Formula & Space group & Case & Functional & Remark & Result & measured \\
\hline
Al5N2PAs2 & R3m & - & PET-OMAD-S (machine-learned potential) & - & compression modulus 93 GPa & - \\
Cr1 Cu1 Se1 Te1 & P3m1 & +1.6% uniaxial strain along [0001] & DFT-PBEsol & doubtful & uniaxial stress σ (positive in tension) 0.962 GPa & - \\
MgSnSTe & P4/mmm & - & MACE-MPA-0 (machine-learned potential) & without LO-TO splitting & ω$_{max}$(Γ) 204 1/cm & - \\
aluminium nitride & F$\bar{4}$3m & - & LAK & without LO-TO splitting & ω$_{max}$(Γ) 668 1/cm & AlN (F-43m): highest zone-centre phonon = 646 cm⁻¹ (film, infrared spectroscopic ellipsometry) \\
ordered Sn$_{0.5}$Ge$_{0.5}$O$_{2}$ & P$\bar{3}$m1 & -2% biaxial strain in the (0001) plane & rVV10 & - & strain energy 12.16 meV per atom; average of the two in-plane principal stresses (tension taken as positive) -7.745 GPa & - \\
Ca1 Ga4 Ti1 & P6/mmm & - & DFT-PBE & - & calculated electronic band gap 0.00 eV & - \\
rutile hafnium dioxide & - & - & DFT-PBEsol & - & calculated minimum direct energy gap 3.893 eV & HfO2 (phase not stated): smallest direct gap = 5.9 eV \\
molybdenum(IV) telluride & - & atomically thin sheet & DFT-r2SCAN & - & calculated minimum direct energy gap 1.121 eV & - \\
Au1 Sb1 Te2 & R3m & - & PET-OMat-S (machine-learned potential) & without LO-TO splitting & ω$_{max}$(Γ) 149 1/cm & - \\
Fe4N & R-3m & - & DFT-PBEsol & - & crystallographic density D$_{x}$ 8.107 g/cc; average distance from each atom to its closest neighbor 2.127 angstrom; unit cell dimension a 2.615 angstrom; unit-cell edge length c 24.63 angstrom; closest interatomic contact involving iron 1.900 angstrom & Fe4N (roaldite, γ', Pm-3m): density = 7.21 g/cm³ \\
C2 Hf1 Si1 & P3m1 & - & DFT-r2SCAN & doubtful & formation energy from the elements -0.23 eV atom⁻¹ & - \\
cubic Laves phase HfV$_{2}$ & - & +1% biaxial strain in the (001) plane & DFT (LDA) & - & DOS within ~0.2 eV of E$_{F}$ 2.048 states/eV per atom & - \\